{"formula": "YZr₃N₄", "sg": "P6₃/mmc", "xc": "PET-OMAD-S (machine-learned potential)", "bulk modulus [GPa]": 216}
{"formula": "Mo", "sg": "Im-3m", "case": "-1.5% biaxial strain in the (111) plane", "xc": "r2SCAN", "density of states within about 0.2 eV of the Fermi level [states/eV per atom]": 0.565, "mean Fermi velocity [10⁵ m/s]": 8.482, "energy relative to the unstrained cell [meV/atom]": 10.22, "mean in-plane stress, positive in tension [GPa]": -6.472}
{"formula": "Pd₂In₃", "sg": "P3̄m1", "xc": "rSCAN", "density of states within about 0.2 eV of the Fermi level [states/eV per atom]": 0.275}
{"formula": "orthorhombic germanium(II) sulfide", "sg": "Pnma", "case": "shear strain of +3.6% between the [100] and [010] directions", "xc": "r²SCAN+rVV10", "mean electron mass [m_e]": 0.29}
{"formula": "NaO₂I", "sg": "C2/c", "xc": "PBEsol", "hole mass (harmonic mean over directions) [m_e]": 2.830, "median energy of the optical transitions [eV]": 4.506}
{"formula": "Ba₂Y₂O₅", "sg": "P4/mmm", "xc": "SevenNet-0 (machine-learned potential)", "bulk modulus [GPa]": 94}
{"formula": "Cr₅Se₄", "sg": "I4/m", "xc": "MACE-MPA-0 (machine-learned potential)", "volume [Å³/atom]": 16.5}
{"formula": "GaAlBAs3", "sg": "Cm", "case": "on the lattice of GaAlBP3", "xc": "PBEsol", "calculated band gap [eV]": 0.35}
{"formula": "C₁₀HgMn₂O₁₀", "sg": "P1̄", "case": "P = 4.5 GPa", "lab value": "C10HgMn2O10 (P-1) at ambient pressure: volume = 16.19 Å³/atom (diffraction)", "xc": "rVV10", "volume [Å³/atom]": 12.8}
{"formula": "PtAgCuAl₅", "sg": "P3m1", "xc": "MACE-MPA-0 (machine-learned potential)", "remark": "without LO-TO splitting", "top optical phonon [cm-1]": 298}
{"formula": "LiAgScAlS₄", "sg": "I4̄", "case": "lattice fixed to that of LiAgAlGaS₄", "xc": "r2SCAN", "bulk modulus [GPa]": 65}
{"formula": "Ce₂Co₂PbGeH₂", "sg": "P4mm", "xc": "SevenNet-l3i5 (machine-learned potential)", "bulk modulus [GPa]": 69}
{"formula": "C₁₈H₈N₄O₂", "sg": "C2/m", "case": "P = 6 GPa", "xc": "HSE06+D3", "calculated band gap [eV]": 2.39}
{"formula": "ordered Mg₀.₅Zn₀.₅O", "sg": "Cm", "xc": "PBEsol", "energy relative to the Pm order [meV/atom]": 0.963}
{"formula": "BaPbO₂", "sg": "P4/mmm", "case": "lattice fixed to that of BaCaO₂", "xc": "HISS", "elastic constant C33 [GPa]": 232.9, "elastic constant C44 [GPa]": 35.95, "Poisson's ratio (Hill average)": 0.331, "longitudinal speed of sound in a polycrystal [km/s]": 4.656, "transverse speed of sound in a polycrystal [km/s]": 2.338, "elastic Debye temperature [K]": 298.9}
{"formula": "ScCr₅", "sg": "C2/m", "xc": "LDA", "density of states within about 0.2 eV of the Fermi level [states/eV per atom]": 0.887}